[PBEsol] In4GaAs5 (R3m) (remark: without LO-TO splitting): highest-frequency Γ mode without LO–TO splitting = 245 cm^-1; vs measured: In0.8Ga0.2As (alloy, F-43m): highest zone-centre phonon 250 cm⁻¹ (far-infrared reflectivity)
[PET-OMat-S (machine-learned potential)] AlGaHf (Imma) (remark: without LO-TO splitting): highest-frequency Γ mode without LO–TO splitting = 443 cm^-1
[SevenNet-l3i5 (machine-learned potential)] PtZrO4 (I4_1md), on the lattice of TiPtO4 (remark: without LO-TO splitting): highest-frequency Γ mode without LO–TO splitting = 874 cm^-1
[PBEsol] β-MoSi2 (P6222), -1.2% biaxial strain in the (10-10) plane (remark: without LO-TO splitting): highest-frequency Γ mode without LO–TO splitting = 436 cm^-1; vs measured: unstrained MoSi2 (I4/mmm): highest zone-centre phonon 440 cm⁻¹ (Raman scattering)
[GFN1-xTB (tight binding)] SnPb4Se2Te3 (R3m) (remark: without LO-TO splitting): highest-frequency Γ mode without LO–TO splitting = 200 cm^-1
[r2SCAN] Ni2TaPO7 (Cm) (remark: not the ground state; without LO-TO splitting): highest-frequency Γ mode without LO–TO splitting = 1107 cm^-1
[AM05] HfS (I4_1md), -3% biaxial strain in the (001) plane (remark: without LO-TO splitting): highest-frequency Γ mode without LO–TO splitting = 375 cm^-1
[PBEsol] ordered BaS0.25Se0.75 (Cmmm), -1.2% biaxial strain in the (100) plane (remark: without LO-TO splitting): highest-frequency Γ mode without LO–TO splitting = 177 cm^-1
[HSEsol] W2SiP (P4mm) (remark: without LO-TO splitting): highest-frequency Γ mode without LO–TO splitting = 400 cm^-1
[MACE-MPA-0 (machine-learned potential)] Nb2TaSb3 (Imm2) (remark: without LO-TO splitting): highest-frequency Γ mode without LO–TO splitting = 210 cm^-1
[r2SCAN] Y10PN (P2/m), +3% biaxial strain in the (001) plane, other dimensions held (remark: without LO-TO splitting): highest-frequency Γ mode without LO–TO splitting = 359 cm^-1
[HSE06] CoSrO6Br (P312) (remark: without LO-TO splitting): highest-frequency Γ mode without LO–TO splitting = 734 cm^-1